First-principles data

compound; space group; case; functional; result; expt.
Ga3CdBa; #119; -; hybrid DFT (HSE06); mean atomic volume 23.9 Å3/atom; -
CoHf4Si; #97; in the Ta4CoSi lattice; DFT-PBEsol; product of resistivity and electron mean free path along the c direction 10.94 10⁻¹⁶ Ω m²; -
ZrNiCu2O4; #10; -; PBEsol+DMFT; calculated energy band gap 1.90 eV; -
TaCo2Ga; I4/mmm; -; DFT (r2SCAN); mean atomic volume 12.9 Å3/atom; TaCo2Ga (Fm-3m): volume 12.99 Å³/atom (diffraction)
K2ThI5Br; Cm; -; rVV10; "directionally averaged hole effective mass (harmonic mean) 1.027 m₀; highest phonon frequency at q = 0 for the cell used in the calculation 164.5 cm-1"; -
Ni2Al3; #71; -2% isotropic strain within the (100) plane; DFT (r2SCAN); lowest optical-branch frequency at the BZ center (negative for an imaginary mode) 104.6 cm-1; -
AlIn3Sc2N6; #12; -; DFT (LDA); CBM effective mass 0.22 m₀; -
ScSi2; #63; -; hybrid DFT (HSE06); mean atomic volume 16.6 Å3/atom; ScSi2 (P6/mmm): volume 15.02 Å³/atom (diffraction)